Within PBEsol+D3(BJ), MgZnO2 in P3m1 (P3m1 order with 50% unlike pairs) is found to have a calculated bandgap of 1.6 eV. In experiments on MgZnO2 (alloy, P63mc), the band gap is 4.5 eV (film).
rhombohedral GeSi₃ in #160 (+4.5% biaxial strain in the (0001) plane) was studied in GGA-PBE, where its calculated minimum vertical band gap equals 0.202 eV.
monoclinic Pb₁₀S₉Se in #12 (+3% uniaxial strain along [001]) was studied in GGA-PBEsol, where its E_strained − E_unstrained equals 4.455 meV/atom and its uniaxial stress (+ tensile, − compressive) equals 1.884 GPa.
Within r²SCAN, tetragonal AgCuIn in #107 (+1% uniaxial strain along [001]) is found to have a calculated bandgap of 0.0 eV.
Within GGA-PBEsol, cubic SrMoO3 in Pm-3m is found to have a cell volume per atom of 12 Å3/atom.
monoclinic Sc₃CoBC₃ in #8 was studied in GGA-PBE, where its electronic density of states near the Fermi level (within about 0.2 eV) equals 0.458 states/eV per atom.
rhombohedral GePbCSn in #160 was studied in LDA, where its heat of formation equals 0.8 eV atom⁻¹.
Within LDA, CrCoF2Cl2 in Cmmm is found to have a heat of formation of -1.4 eV atom⁻¹.
Within PBE+D3(BJ), Ta2Mo2O11 in R-3m (+2.25% uniaxial strain along [11-20]) is found to have an average strain perpendicular to the loading direction of -1.023 %.
cubic CsPbBr₃ in #221 (-0.75% biaxial strain in the (001) plane) was studied in HSE06@PBE, where its calculated bandgap equals 1.8 eV.
monoclinic Ge₃SiO₈ in #5 (-0.8% biaxial strain in the (010) plane) was studied in HSE06@PBE, where its calculated bandgap equals 5.5 eV.
orthorhombic Tl₄MnInF₉ in #26 was studied in r²SCAN, where its magnetic moment equals 0.3 Bohr magnetons per atom.